Computed values

Measurements on unstrained NiWO4 (P2/c) find a volume of 10.65 Å³/atom (diffraction). According to DFT-r2SCAN, NiWO4 (P2/c) (+3% biaxial strain in the (100) plane) (remark: not the ground state) has an atomic volume of 10.9 A^3/atom. According to DFT-HSE06, TiNbTa4C6 (C2/m) has an atomic volume of 10.9 A^3/atom. As measured, Na2O (Fm-3m) has a volume of 14.25 Å³/atom (diffraction). According to DFT-r2SCAN, Na2O (Pnma) has an atomic volume of 12.9 A^3/atom. At the HSEsol level, VWRhPt (Pmmm) shows an atomic volume of 13.8 A^3/atom. According to BEEF-vdW, ZrCuAg2 (I4/mmm) has an atomic volume of 18.0 A^3/atom. According to DFT-r2SCAN, YSc3S4 (Pm-3m) has an atomic volume of 18.7 A^3/atom. According to r2SCAN+SOC, K2CdSiS3Te (Cm) has an atomic volume of 28.7 A^3/atom. According to HSEsol, AlSc2In (Cmcm) has an atomic volume of 20.2 A^3/atom. According to DFT-r2SCAN, NaSrP (F-43m) has an atomic volume of 29.0 A^3/atom. At the DFT-PBEsol level, In3AlNAs3 (Cm) shows an atomic volume of 22.7 A^3/atom. According to AM05, KLiMg2Bi2 (P4mm) has an atomic volume of 31.5 A^3/atom. At the HISS level, Ag2ZnPbTe4 (I-42m) (at 4 GPa) shows an atomic volume of 30.2 A^3/atom. According to rVV10, Sb2SnSe5 (P1) (-1.6% biaxial strain in the (001) plane) has an atomic volume of 32.7 A^3/atom. At the GFN1-xTB (tight binding) level, SnSi4Ge2C (Cm) shows an atomic volume of 20.1 A^3/atom. At the MS-B86bl level, YNi2Al (P6_3/mmc) shows an atomic volume of 16.6 A^3/atom. As measured, CdS (F-43m) has a volume of 24.81 Å³/atom (diffraction). At the B1WC level, CdS (P3_121) shows an atomic volume of 21.8 A^3/atom. According to DFT-r2SCAN, Mg2IrCu3 (R-3m) has an atomic volume of 14.5 A^3/atom. Measurements on NaYS2 (R-3m) find a volume of 22.49 Å³/atom (302 K, diffraction). At the DFT-HSE06 level, NaYS2 (P-3m1) shows an atomic volume of 23.1 A^3/atom. According to DFT-PBEsol, BaMgAu2Zn2 (P-3m1) has an atomic volume of 21.9 A^3/atom. At the DFT-r2SCAN level, Zn5S4Te (R3m) (at 4.5 GPa) shows an atomic volume of 20.1 A^3/atom. According to PET-MAD-S 1.6 (machine-learned potential), BaTiF6 (R-3m) has an atomic volume of 14.3 A^3/atom. According to DFT-PBEsol, tetragonal SrCuO2 (-1.6% biaxial strain in the (001) plane) has an atomic volume of 12.7 A^3/atom. According to DFT-r2SCAN, In5P2As3 (R3m) has an atomic volume of 27.4 A^3/atom. Experiment gives SrTiO3 (I4/mcm) a volume of 11.84 Å³/atom (diffraction). According to DFT-PBEsol, tetragonal SrTiO3 has an atomic volume of 11.8 A^3/atom. At the BEEF-vdW level, MgAuAl (F-43m) shows an atomic volume of 20.6 A^3/atom. At the DFT-PBEsol level, La2InGa3Al4 (Amm2) (+1.6% uniaxial strain along [001]) shows an atomic volume of 20.9 A^3/atom. According to SOGGA11, SnSi2 (I4_1/amd) has an atomic volume of 24.5 A^3/atom. At the r2SCAN+SOC level, Ti6AuAs2 (P-62m) shows an atomic volume of 16.5 A^3/atom. Experiment gives unstrained PtIn2 (Fm-3m) a volume of 21.37 Å³/atom (diffraction). According to HSE03+SOC, PtIn2 (Fm-3m) (+2.25% uniaxial strain along [110]) has an atomic volume of 22.1 A^3/atom. According to MS-B86bl, BeCd2ZnTe4 (I-4) has an atomic volume of 30.2 A^3/atom. At the MS2 level, Al4NPAs2 (P-42m) (+2% biaxial strain in the (001) plane) shows an atomic volume of 18.7 A^3/atom. According to PET-OMat-S (machine-learned potential), Ti2IrCu5 (C222) has an atomic volume of 13.3 A^3/atom.